wurtz-stannite CCdTS (calculated at 300 K) was studied in r²SCAN, where its 50% thermal conductivity accumulation frequency equals 34 cm^-1 and its 90% thermal conductivity accumulation frequency equals 67 cm^-1.
corundum-type indium sesquioxide (calculated at 300 K) was studied in r²SCAN, where its lattice contribution to the thermal conductivity parallel to a equals 16 W m-1 K-1, its b-axis lattice thermal conductivity equals 16 W m-1 K-1 and its κph ∥ c equals 16 W m-1 K-1. In the lab, In2O3 (Ia-3) shows a thermal conductivity of 15 W/(m K) (single crystal, 300 K). In the lab, In2O3 (cubic, Ia-3) shows a thermal conductivity of 13.09 W/(m K) (single crystal, 298 K).
Within r²SCAN, Rb2Sr2(CO3)3 (I213, cubic) is found to have a minimum carbon–oxygen bond distance d_min of 1.28 angstrom, a minimum strontium–oxygen bond distance d_min of 2.58 angstrom and a minimum rubidium–oxygen bond distance d_min of 2.89 angstrom.
Within r²SCAN, NaCa4(BO3)3 (Ama2, orthorhombic) (remark: signs depend on the cell's orientation) is found to have a piezoelectric stress coefficient e15 of -1.20 C/m², a piezoelectric stress coefficient e24 of -0.38 C/m², a piezoelectric stress coefficient e31 of -0.34 C/m², a piezoelectric stress coefficient e32 of 0.35 C/m² and a piezoelectric stress coefficient e33 of 0.65 C/m².
Within r²SCAN, Ag2GaAlS4 (I-4, tetragonal) is found to have an αe of 0.477, an electron polaron binding energy of 19 meV, an effective mass of the electron polaron of 0.24 m0, a Fröhlich electron-phonon coupling parameter for holes of 1.10, a hole polaron binding energy of 45 meV and an average longitudinal optical (LO) phonon energy of 41 meV.
Within HSE, Li10N3Br (P-6m2, hexagonal) is found to have an optical permittivity ε_opt of 4.24, a refractive index (RI) of 2.06, an optical anisotropy Δn of 0.021, a sub-gap reflectivity R of 0.120 and an electronic part of the polarisability (αel) of 22.4 Å³ per formula unit.
Y3CuSiSe7 (P63, hexagonal) was studied in r²SCAN, where its root mean square atomic displacement (Se, ∥ c, 298 K) equals 0.097 angstrom and its rms thermal displacement of Se atoms normal to the c axis at 298 K equals 0.090 angstrom.
TlBS2 (R-3m, rhombohedral) was studied in r²SCAN, where its F_vib(50 K) equals 53 meV per atom, its F_vib(100 K) equals 48 meV per atom, its F_vib(200 K) equals 29 meV per atom, its F_vib(298 K) equals 1 meV per atom, its F_vib(600 K) equals -121 meV per atom and its F_vib(1000 K) equals -340 meV per atom.